Simulation summary

When TiRu3Al2 (P-3m1, No. 164) is calculated with PET-OMat-S (machine-learned potential), the elastic modulus C44 is 88.37 GPa, the Poisson's ratio (Voigt–Reuss–Hill average) is 0.301, the longitudinal wave velocity of the polycrystalline aggregate is 6.309 km s⁻¹, the speed of sound (shear waves, polycrystal) is 3.368 km s⁻¹ and the elastic Debye temperature θD is 465.4 K.
Measurements on NbC (Fm-3m) find a C44 of 150 GPa (rock salt, single crystal). When rock-salt NbC (Fm-3m) is calculated with GGA-PBEsol, the elastic modulus C44 is 174.6 GPa.
We ran MACE-MPA-0 (machine-learned potential) on Y4P2Se3 (P-6m2, No. 187) and found that its elastic modulus C44 is 9.81 GPa, its Poisson's ratio (Voigt–Reuss–Hill average) is 0.371, its longitudinal wave velocity of the polycrystalline aggregate is 4.146 km s⁻¹, its speed of sound (shear waves, polycrystal) is 1.877 km s⁻¹ and its elastic Debye temperature θD is 209.0 K.
We ran MACE-MPA-0 (machine-learned potential) on GeAl2HfO6 (P4/mmm, No. 123) and found that its elastic modulus C44 is 99.33 GPa, its Poisson's ratio (Voigt–Reuss–Hill average) is 0.287, its longitudinal wave velocity of the polycrystalline aggregate is 7.227 km s⁻¹, its speed of sound (shear waves, polycrystal) is 3.951 km s⁻¹ and its elastic Debye temperature θD is 609.3 K.
When Cd3S2Te (P3m1, No. 156) is calculated with PET-OMat-S (machine-learned potential), the elastic modulus C44 is 10.60 GPa, the Poisson's ratio (Voigt–Reuss–Hill average) is 0.358, the longitudinal wave velocity of the polycrystalline aggregate is 3.568 km s⁻¹, the speed of sound (shear waves, polycrystal) is 1.679 km s⁻¹ and the elastic Debye temperature θD is 182.4 K.
When TiTa2MoCo8 (P3m1) is calculated with MACE-MPA-0 (machine-learned potential), the elastic modulus C44 is 60.47 GPa, the Poisson's ratio (Voigt–Reuss–Hill average) is 0.338, the longitudinal wave velocity of the polycrystalline aggregate is 5.247 km s⁻¹, the speed of sound (shear waves, polycrystal) is 2.596 km s⁻¹ and the elastic Debye temperature θD is 373.6 K.
In the lab, AlAs (F-43m) shows a Poisson's ratio of 0.27, a Knoop hardness of 5 GPa, a longitudinal speed of sound of 5.7 km/s (approximate, derived from GaAs/AlAs superlattice line frequencies with elastic model, along growth axis, Raman folded acoustic phonons) and a Debye temperature of 416 K (single crystal). We ran GFN1-xTB (tight binding) on wurtzite AlAs (P63mc) and found that its elastic modulus C44 is 22.00 GPa, its Poisson's ratio (Voigt–Reuss–Hill average) is 0.320, its empirical-model Hv is 4.140 GPa, its longitudinal wave velocity of the polycrystalline aggregate is 5.154 km s⁻¹, its speed of sound (shear waves, polycrystal) is 2.651 km s⁻¹ and its elastic Debye temperature θD is 316.9 K.
We ran Stillinger-Weber (force field) on CdZnTe2 (R3m) and found that its elastic modulus C44 is 16.65 GPa, its Poisson's ratio (Voigt–Reuss–Hill average) is 0.316, its longitudinal wave velocity of the polycrystalline aggregate is 3.613 km s⁻¹, its speed of sound (shear waves, polycrystal) is 1.875 km s⁻¹ and its elastic Debye temperature θD is 198.9 K.